FeMgO2 (R-3m, no. 166) / MACE-MPA-0 (machine-learned potential) / cell volume per atom 10 Å³ per atom
AlAsGaSb (R3m, no. 160), (11-20) face, 4.2 Å slab / GGA-PBEsol / theoretical minimum direct band gap 1.500 eV
BiSbSe3 (Pnma, no. 62), (100) face, 11.6 Å slab / HSE / electron affinity (EA) 4.2 eV
α-Al2O3 (R-3c) / SevenNet-l3i5 (machine-learned potential) / cell volume per atom 9 Å³ per atom; vs experiment: volume = 8.47 Å³/atom (diffraction)
C2SiTi (P63mc, no. 186), (10-10) face, 11.1 Å slab / GGA-PBE / electron affinity (EA) 3.0 eV
MgSSeZn (P3m1, no. 156), (11-20) face, 6.1 Å slab / MACE-MPA-0+D3(BJ) (machine-learned potential) / surface energy γ 0.6 J/m^2
cubic Na2S, (111) face, 11.3 Å slab / LAK / electron affinity (EA) 1.3 eV
In3Al2P2As3 (Cm), neutral As vacancy (site 2 of 3), 30-atom cell / HSEsol / theoretical largest spacing between adjacent energy levels near the Fermi level 0.410 eV / theoretical electronic gap between occupied and empty levels 0.000 eV / largest atomic spin magnetic moment 0.073 μ_B
C2Si2Ti3V (P3m1, no. 156), neutral missing Ti atom (site 2 of 3), 32-atom cell, μi = μi(pure element) / GGA-PBEsol (remark: doubtful) / energy of formation 5.2 eV
3R-GaSe, neutral interstitial Se, Se-rich environment, 28 atoms per supercell / PBE+D3(BJ) / energy of formation 0.9 eV
gray tin (Sn), (110) face, 9.4 Å thick hydrogen-passivated film / GGA-PBE / slab thickness between the outermost non-H nuclei 6.912 Å / shortest distance between non-H atoms 2.851 Å
FeAl (Pm-3m), (110) surface, 16.3 Å film / MEAM (force field) / surface energy γ 1.7 J/m^2
HfO4Zr (Pc, no. 7), (010) face, 15.0 Å slab / DFT-LDA / ⟨dNN⟩ 2.049 Å / z_max − z_min of the slab's atomic positions 14.18 Å / minimum interatomic distance 1.952 Å
NaLaO2, (110) film, about 8 Å thick, with Lu for the outermost La / r²SCAN / electron affinity (EA) 1.9 eV
Bh CoPt, (11-20) face, 8.0 Å slab / DFT-LDA / work function 5.4 eV
Hf2O9Pb3Zr (Cm, no. 8) / GGA-PBEsol (remark: doubtful) / cell length a 10.26 Å
CoFe (P-3m1, no. 164), Ni-for-Co substitution, doped with 25% nickel and biaxially strained by +1.5% in the (0001) plane / GGA-PBEsol (remark: not the ground state; doubtful: the cell may not be fully relaxed) / cell parameter along the c axis 7.729 Å / average of the 12 shortest interatomic distances from the doping site 2.470 Å / change in cell volume per atom 0.645 %
Cu3NiRu (I4mm, no. 107), (110) face, 3.6 Å slab / GGA-PBEsol / surface energy γ 2.2 J/m^2
AsBr2RbSn2 (P-6m2, no. 187), Cl-for-Br substitution, sublattice concentration 1/8 / HSE / theoretical electronic gap between occupied and empty levels 0.294 eV
GaB5As6 (Cm), Ge substituting for As (site 5 of 6), 1 in 18 / GGA-PBE / theoretical largest spacing between adjacent energy levels near the Fermi level 0.284 eV / theoretical electronic gap between occupied and empty levels 0.000 eV
GeNi2 (Pnma, no. 62), Si-for-Ge substitution, 25% Si substitution / GGA-PBE / cell length a 5.150 Å / b-axis length 3.802 Å / cell parameter along the c axis 7.222 Å / average of the 10 shortest interatomic distances from the doping site 2.455 Å / change in cell volume per atom -1.838 %
SSeV (P3m1, no. 156) / DFT-LDA / theoretical VBM–CBM gap 0.0 eV
Hg2MgSTe2 (P3m1, no. 156), vanadium-for-Mg substitution, sublattice concentration 1/4 / r²SCAN (remark: doubtful: the moment doesn't fit the electron count, so bands are partly filled on this k-mesh) / total magnetic moment per cell 2.779 μ_B / largest atomic spin magnetic moment 2.321 μ_B
AlClH6O4 (C2/c, no. 15), Se-for-Cl substitution, sublattice concentration 1/4 / GGA-PBEsol / substitution energy E_sub 3.3 eV